DFT results

[BKS (force field)] SiO2 (space group C2/c, No. 15) (remark: doubtful: it relaxed to a cell whose proportions differ from the given one's by over 8%): cell volume per atom = 13 A^3/atom; vs observed: volume 17.22 Å³/atom (diffraction)
[CHGNet 0.3.0 (machine-learned potential)] FeGaBa2O4F2 (space group I4/mmm, No. 139): lowest zone-centre optic mode frequency (negative when imaginary) = -192.4 1/cm
[DFT-PBE] In2AlN3 (space group P-3m1, No. 164): C33 = 395.6 GPa, C44 = 100.8 GPa, Poisson's ratio νH in the Hill approximation = 0.260, polycrystalline longitudinal sound velocity = 6.712 km/s, transverse elastic wave velocity in the polycrystal = 3.820 km/s, ΘD (elastic) = 560.3 K
[DFT-r2SCAN] CrMoO6 (space group Amm2, No. 38), (001) biaxial strain, ε = +1.5% (remark: doubtful): elastic strain energy = 3.215 meV per atom
[LAK] Ta3AlC2 (space group P63/mmc), -1% uniaxial strain along [0001]: calculated VBM–CBM gap = 0.0 eV
[DFT-PBE] In2CdGeO6 (space group P-6m2, No. 187): N(E) within ~0.2 eV of EF = 0.083 states/eV per atom
[PET-MAD-S 1.6 (machine-learned potential)] ordered Si0.5Ge0.5O2 (space group I41md, No. 109), -2% strain applied along the [001] axis: elastic strain energy = 5.958 meV per atom, longitudinal stress in uniaxial tension (+) or compression (−) = -11.37 GPa
[DFT-PBEsol] Co7Rh3 (space group P3m1, No. 156), (0001) biaxial strain, ε = +2%: a-axis lattice constant = 2.615 Å, length of lattice vector c = 19.99 Å, ρ_calc = 10.12 g/cc, average nearest-neighbour interatomic distance = 2.471 Å, shortest center-to-vertex distance in the Rh coordination polyhedron = 2.541 Å, maximum distance from Rh to its first-shell neighbors = 2.697 Å
[LAK] Sn2CdMgO6 (space group R3, No. 146): calculated Eg^dir = 2.505 eV
[DFT-r2SCAN] AgIr (space group Cmmm, No. 65): ρ_calc = 15.80 g/cc, average nearest-neighbour interatomic distance = 2.722 Å, a-axis lattice constant = 2.738 Å, unit-cell parameter b = 4.707 Å, length of lattice vector c = 4.896 Å, average distance from the Ag site to its 10 nearest neighbors = 2.758 Å
[MACE-MPA-0 (machine-learned potential)] Ni5Lu (space group P6/mmm, No. 191), (11-20) biaxial strain, ε = -2.4%: elastic strain energy = 14.76 meV per atom, mean biaxial stress (tension positive) = -7.651 GPa
[DFT-PBE] Zn2TlNaF6 (space group Pmm2, No. 25): lowest zone-centre optic mode frequency (negative when imaginary) = 55.80 1/cm